MgCu2O3 (space group Pmmn) | PBEsol | calculated band gap: 0.00 eV; vs experimental value: band gap 1.0 eV
RuRh3Sn8 (space group P422) | HSE06 | calculated band gap: 0.00 eV
Mg₂NiO₃ (space group Immm), -1.5% uniaxial strain parallel to [100] | OFR2 | calculated band gap: 2.06 eV
Sc₂Hf₂O₇ (space group C2/m) | DD-r2SCANH | calculated band gap: 7.27 eV
Ag₃SbO₄ (space group P4̄3n), +2% uniaxial strain parallel to [110] | optB88-vdW | calculated band gap: 0.00 eV
In₂Ga₂N₃As (space group P3m1) | HSE03 | calculated band gap: 0.00 eV
SrCaPt₂Ge₂Si₄ (space group Amm2) | HSE06 | calculated band gap: 0.00 eV
hafnium molybdate (HfMo₂O₈) (space group P3̄m1), -2.4% biaxial strain parallel to (0001) | vdW-DF | calculated band gap: 3.07 eV
GaB₄N₄P (space group R3m) | HSE06 | calculated band gap: 0.49 eV
In3GaAlAs5 (space group Cm) | HSE06 | calculated band gap: 0.88 eV
manganese diselenide (MnSe₂) (space group P3̄m1), constrained to the MnS₂ lattice | HSE06 | calculated band gap: 0.00 eV
CaMgSbH (space group P4/nmm) | r2SCAN | calculated band gap: 0.69 eV
cadmium(II) selenide (CdSe) (space group P4₂/mnm), +2.4% shear, axes [110] and [001] | HSE06 | calculated band gap: 1.61 eV; vs experimental value: unstrained CdSe (phase not stated): band gap 1.74 eV (direct, approximate)
GaAlS₂Se (space group Cm) | evGW@r2SCAN | calculated band gap: 3.84 eV
V2WMoSi4 (space group Pmm2) | HSE06 (remark: doubtful: it relaxed to a cell whose proportions differ from the given one's by over 8%) | calculated band gap: 0.00 eV
lithium metagallate (LiGaO₂) (space group I4̄2d) | HSE06 | calculated band gap: 5.08 eV; vs experimental value: LiGaO2 (Pna21): optical gap 5.6 eV (at an unstated temperature, on a sample made by ion exchange)
Ga₆N₂P₃As (space group P3m1), under biaxial strain of +3% in the (0001) plane, other dimensions fixed | r2SCAN+rVV10+SOC | calculated band gap: 0.00 eV
V₂MoRuN₂ (space group C2) | HSE06 | calculated band gap: 0.00 eV
VW₃Se₇Te (space group P3m1) | rVV10 | calculated band gap: 0.00 eV
NaGaSTe (space group Cc) | r2SCAN+SOC | calculated band gap: 2.47 eV
TiTeSe2S2 (space group P-1), +3.6% biaxial strain in the (100) plane, other dimensions held | HSE03 | calculated band gap: 0.57 eV
AgInSnTe₃Se (space group P1) | M06-HF | calculated band gap: 5.99 eV
SrMgPtGe₂ (space group I4̄m2), +0.75% biaxial strain parallel to (001) | BEEF-vdW | calculated band gap: 0.00 eV
VWS₂Te₂ (space group P6̄m2) | r2SCAN+rVV10+SOC | calculated band gap: 0.00 eV
ordered Sr₀.₇₅Ca₀.₂₅S (space group P4/mmm) | r2SCAN | calculated band gap: 2.87 eV
BaRhSi₂ (space group R3̄m) | M06-SX | calculated band gap: 0.00 eV
Y₃Rh₂Ag (space group P4/mmm), constrained to the Sc₃Rh₂Ag lattice | TM | calculated band gap: 0.00 eV
Sr₂CdO₂Br₂ (space group C2/m) | RS-DDH | calculated band gap: 5.38 eV
In4NSb2As (space group Cm) | HSE06 | calculated band gap: 0.00 eV
TiZrC (space group R3̄m) | HSE06 | calculated band gap: 0.00 eV
Y₄AsP₂Se (space group P2/m) | BEEF-vdW | calculated band gap: 0.00 eV
Ca₂ZrSnN₄ (space group P2/m), P = 2 GPa | HSE06 | calculated band gap: 2.18 eV